Compound, Symmetry, Functional, Result, experiment
MgSnN2 (magnesium tin nitride), #141, hybrid DFT (HSE06), computed least direct gap 3.09 eV, "MgSnN2 (alloy, Fm-3m): band gap = 2.3 eV"
RbCoCl3 (rubidium cobalt trichloride), #123, r2SCAN+rVV10, computed least direct gap 1.17 eV, -
Th(SO4)(TeO3), P21/c, hybrid DFT (HSE06), computed least direct gap 5.89 eV; computed band gap with spin-orbit coupling 5.76 eV, -
F3LiMg, #167, r2SCAN0, computed least direct gap 11.24 eV; density 2.94 g/cm³; energy above competing phases 34 meV/atom, -
Cl3NO, #11, hybrid DFT (HSE06), computed least direct gap 2.96 eV, -
I3SrTl, #161, HSEsol, computed least direct gap 4.35 eV; density 4.84 g/cm³; energy above competing phases 24 meV/atom, -
C4K3Pt2Rb, #11, hybrid DFT (HSE06), computed least direct gap 1.82 eV, -
F6MgPb, #148, DFT (PBE), computed least direct gap 3.04 eV, -
InBr3 (indium(III) bromide), #12, hybrid DFT (HSE06), computed least direct gap 3.76 eV, -
NaNbSe2, R3m, hybrid DFT (HSE06), computed least direct gap 1.52 eV, -
NaMnF3 (sodium manganese trifluoride), #63, r2SCAN+U, computed least direct gap 3.94 eV, -
Li2MnO2, #71, hybrid DFT (HSE06), computed least direct gap 2.43 eV, -